Simulation summary

lithium oxide (Li$_2$O) (space group #224); rSCAN; calculated energy gap 3.23 eV [experiment: Li2O (Fm-3m): band gap = 8.0 eV]
Ti-Re-Fe-Ir compound TiReFeIr (space group #99); TPSS; calculated energy gap 0.00 eV
CdSn2ZnO4 (space group P4/nmm); HSE; calculated energy gap 1.58 eV
strontium aluminum titanium oxide (SrAl$_2$TiO$_6$) (space group #121); AM05; calculated energy gap 1.36 eV
ordered SnSe$_{0.75}$Te$_{0.25}$ (space group #6); DFT-LDA; calculated energy gap 0.40 eV
ordered Ge$_{0.5}$Si$_{0.5}$C (space group #156); GGA-PBE; calculated energy gap 1.70 eV
SrRuO3 (space group Pnma), +1.2% biaxial strain in the (100) plane; r²SCAN; calculated energy gap 0.00 eV [experiment: unstrained SrRuO3 (Pnma): band gap = 0 eV (a metal, no gap)]
InAlGa2P4 (space group Cm); PBE0@PBE; calculated energy gap 2.63 eV
PbSO$_4$ (space group #31); HSE06@PBE; calculated energy gap 5.44 eV
magnesium mercury zinc telluride (Mg$_2$HgZn$_3$Te$_6$) (space group #156); HSE06@PBE; calculated energy gap 1.35 eV
ruthenium vanadium oxide (RuVO$_4$) (space group #65), in the unit cell of RuNbO$_4$; AM05; calculated energy gap 0.00 eV
RbSO2F (rubidium fluorosulfite) (space group No. 11), -1% equibiaxial strain in (001); mBJ; calculated energy gap 5.84 eV